Computed values

With r²SCAN, we obtain for Mn$_{\mathrm{Pb}}$ in plumbic oxide (PbO$_2$) [Pnma, no. 62] (substitution level 1/8) a unit-cell parameter a of 8.267 Å, a lattice parameter b of 3.420 Å, a cell length c of 5.591 Å, a mean dopant-site bond length (CN = 7) of 2.096 Å and a volume change per atom of -1.638 %.

As measured, CsMnO4 (Pnma) has a = 10.063, b = 5.801, c = 7.944 Å (diffraction, on the paper's own axes) and a density of 3.597 g/cm³ (orthorhombic). With HSE, we obtain for orthorhombic CsMnO4 [Pnma] a unit-cell parameter a of 10.12 Å, a lattice parameter b of 5.965 Å, a cell length c of 8.107 Å, a theoretical density of 3.418 g/cm³, a nearest-neighbor distance averaged over all atoms of 1.846 Å and a minimum interatomic distance of 1.577 Å.

Calculations on W substituting for Zr (next to 12 Cr and 4 Zr) in Zr3Cr8Al [P3m1] (1 in 9) with r²SCAN yield a unit-cell parameter a of 4.961 Å, a cell length c of 8.000 Å, a mean dopant-site bond length (CN = 16) of 2.914 Å and a volume change per atom of -1.253 %.

With r²SCAN, we obtain for P substituting for As in Ag2InAsTe4 [I-4] (1 in 4) a unit-cell parameter a of 6.558 Å, a cell length c of 12.55 Å, a mean dopant-site bond length (CN = 4) of 2.728 Å and a volume change per atom of -0.558 %.

Calculations on Zr2Ti2Se5Te3 [P1] with rVV10 yield a unit-cell parameter a of 6.555 Å, a lattice parameter b of 7.440 Å and a cell length c of 7.440 Å.

With GGA-PBEsol, we obtain for TlBi$_2$Cl$_7$ [P$\bar{1}$, no. 2] a unit-cell parameter a of 7.018 Å, a lattice parameter b of 8.614 Å and a cell length c of 10.68 Å.

Calculations on Sn$_{\mathrm{Nb}}$ in niobium hemicarbide (Nb$_2$C) [P$\bar{3}$m1, no. 164] (substitution level 1/18) with r²SCAN yield a unit-cell parameter a of 3.137 Å, a cell length c of 5.003 Å, a mean dopant-site bond length (CN = 3) of 2.459 Å and a volume change per atom of 0.701 %.

With r²SCAN, we obtain for CaAuCuGe2 [I-4m2] a unit-cell parameter a of 4.253 Å, a cell length c of 10.42 Å, a theoretical density of 7.854 g/cm³, a nearest-neighbor distance averaged over all atoms of 2.642 Å and a minimum interatomic distance of 2.446 Å.

Calculations on Ge$_3$Si$_{13}$ [C2, no. 5] with r²SCAN yield a unit-cell parameter a of 12.26 Å, a lattice parameter b of 5.484 Å and a cell length c of 10.96 Å.

With r²SCAN, we obtain for As$_{\mathrm{Se}}$ (site 1 of 2) in SrCa$_5$Se$_6$ [C2/m, no. 12] (substitution level 1/18) a unit-cell parameter a of 7.379 Å, a lattice parameter b of 12.75 Å, a cell length c of 7.309 Å, a mean dopant-site bond length (CN = 6) of 3.024 Å and a volume change per atom of 0.285 %.

Calculations on Hf$_4$Zr$_2$C$_5$ [R$\bar{3}$m, no. 166] with r²SCAN yield a unit-cell parameter a of 3.637 Å and a cell length c of 42.33 Å.

Calculations on As$_{\mathrm{Ge}}$ (next to 3 Si and 1 Sn) in SnSi$_5$Ge$_6$ [P2, no. 3] (substitution level 1/12) with r²SCAN yield a unit-cell parameter a of 5.677 Å, a lattice parameter b of 5.632 Å, a cell length c of 8.872 Å, a mean dopant-site bond length (CN = 4) of 2.497 Å and a volume change per atom of 0.097 %.

With HSE, we obtain for Rh$_{\mathrm{In}}$ in orthorhombic lanthanum indium oxide (substitution level 1/8) a unit-cell parameter a of 5.914 Å, a lattice parameter b of 8.188 Å, a cell length c of 5.692 Å, a mean dopant-site bond length (CN = 6) of 2.078 Å and a volume change per atom of -1.518 %.

Calculations on Hf$_{\mathrm{La}}$ (8-fold site) in La$_4$CuO$_7$ [C2/m, no. 12] (12.5% Hf doping) with r²SCAN yield a unit-cell parameter a of 12.91 Å, a lattice parameter b of 4.093 Å, a cell length c of 9.376 Å, a mean dopant-site bond length (CN = 8) of 2.578 Å and a volume change per atom of -0.534 %.

Calculations on Cl$_{\mathrm{C}}$ (site 2 of 2) in Ta$_5$Ga$_2$C$_3$ [R$\bar{3}$m, no. 166] (11.1% Cl doping) with r²SCAN yield a unit-cell parameter a of 3.150 Å, a cell length c of 48.85 Å, a mean dopant-site bond length (CN = 6) of 2.487 Å and a volume change per atom of 3.439 %.

With r²SCAN, we obtain for Ti$_3$MoC$_3$N [R3m, no. 160] a unit-cell parameter a of 3.043 Å, a cell length c of 29.91 Å, a theoretical density of 6.013 g/cm³, a nearest-neighbor distance averaged over all atoms of 2.144 Å and a minimum interatomic distance of 2.122 Å.